First-principles data

| crystal | space group | system | experimental value | theory | remark | result |
|---|---|---|---|---|---|---|
| ScLuCS | R3m | - | - | PET-OMat-S (machine-learned potential) | without LO-TO splitting | maximum zone-center phonon frequency (no LO-TO splitting) 507 1/cm |
| PtCo2 | Cmcm | - | - | EAM (force field) | - | average volume per atom 12.2 Å³/atom |
| B3PSb2 | P3m1 | - | - | r2SCAN meta-GGA | - | calculated minimum vertical band gap 1.125 eV |
| CaO | F-43m | - | CaO (Fm-3m): volume 13.92 Å³/atom (300 K, diffraction) | r2SCAN meta-GGA | - | average volume per atom 17.7 Å³/atom |
| HfTiTe6 | Pm | - | - | r2SCAN+D3(BJ)-ATM | - | average volume per atom 28.4 Å³/atom |
| InAg2Au2 | C2/m | - | - | SevenNet-l3i5 (machine-learned potential) | - | formation energy per atom -0.12 eV atom⁻¹ |
| WAl2O6 | P-31m | biaxially strained by -1.2% in the (0001) plane | - | HSE06 hybrid DFT | - | calculated minimum vertical band gap 4.358 eV |
| Sr2RaSe3 | P-3m1 | under biaxial strain of +2% in the (11-20) plane, other dimensions fixed | - | r2SCAN meta-GGA | - | E_strain 7.818 meV atom⁻¹; mean biaxial stress (tension positive) 1.786 GPa |
| CdBaGe | P6_3/mmc | - | - | r2SCAN meta-GGA | - | near-Fermi-level density of states (DOS, window half-width ≈ 0.2 eV) 0.127 states/eV per atom |
| SnCuGe2O6 | R3 | - | - | vdW-DF3-opt2 | - | near-Fermi-level density of states (DOS, window half-width ≈ 0.2 eV) 0.405 states/eV per atom |
| Co5MnP | P4/mmm | - | - | DFT-LDA | - | near-Fermi-level density of states (DOS, window half-width ≈ 0.2 eV) 1.141 states/eV per atom; spin polarization around the Fermi energy 18.92 %; highest spin magnetic moment among all atomic sites 0.966 μ_B |
| RhZrHf2 | P4/mmm | +1.6% axial strain along [110] at fixed cross-section | - | PET-MAD-S 1.6 (machine-learned potential) | - | lowest optical phonon frequency at Γ (imaginary shown as negative) 79.88 1/cm |
| NbLi3O4 | I4/mmm | biaxially strained by -1.5% in the (110) plane | - | DFT-LDA | - | E_strain 3.797 meV atom⁻¹; mean biaxial stress (tension positive) -4.169 GPa |
| AlRuHf4 | I422 | - | - | AM05 | - | average volume per atom 19.1 Å³/atom |
| TiZnO3 | R3c | lattice parameters set to ZnSnO3 values | unstrained TiZnO3 (R-3): band gap 3.06 eV | PBEsol+U | - | calculated minimum vertical band gap 3.458 eV |
| AlN | R3m | under uniaxial strain of +0.8% in the [0001] direction | unstrained AlN (point group 6mm, P63mc): density 3.26 g/cm³ | r2SCAN meta-GGA | - | unit cell dimension a 3.090 Å; length of lattice vector c 37.95 Å; crystallographic density Dx 3.253 g/cm3; mean nearest-neighbour (NN) spacing 1.891 Å; min. N–1NN distance 1.889 Å; maximum first-shell N–neighbour separation r_max 1.907 Å |
| SnCuBa | P-6m2 | - | - | DFT (PBEsol) | - | near-Fermi-level density of states (DOS, window half-width ≈ 0.2 eV) 0.842 states/eV per atom; ⟨vF⟩ 3.676 10⁵ m/s; arithmetic mean of the Voigt and Reuss shear moduli 15.03 GPa; isotropic Young's modulus in the Voigt–Reuss–Hill (VRH) scheme 40.56 GPa; c11 72.28 GPa; c12 52.41 GPa |
| Tl2HSCl | P4mm | - | - | DFT (PBEsol) | doubtful: two programs disagree under PBEsol | mean long-wavelength refractive index 2.592 |
| TaTi4C4 | I4/m | - | - | HSE06 hybrid DFT | - | average volume per atom 11.3 Å³/atom |
| Ru2Ge | P-62m | - | - | OFR2 | - | formation energy per atom 0.08 eV atom⁻¹ |
| Zn2Hg2CdS5 | R3m | - | - | DFT (PBEsol) | - | mh* (harmonic average over directions) 0.186 m_0; arithmetic mean of the Voigt and Reuss shear moduli 20.77 GPa; isotropic Young's modulus in the Voigt–Reuss–Hill (VRH) scheme 56.34 GPa; c11 89.11 GPa; c12 50.62 GPa |
| CuRuP | F-43m | - | - | BLYP | without LO-TO splitting | maximum zone-center phonon frequency (no LO-TO splitting) 317 1/cm |
| WAlInO6 | P-31c | - | - | MACE-MPA-0 (machine-learned potential) | - | average volume per atom 11.4 Å³/atom |
| Cd3TeS2 | C2 | - | - | r2SCAN meta-GGA | without LO-TO splitting | maximum zone-center phonon frequency (no LO-TO splitting) 300 1/cm |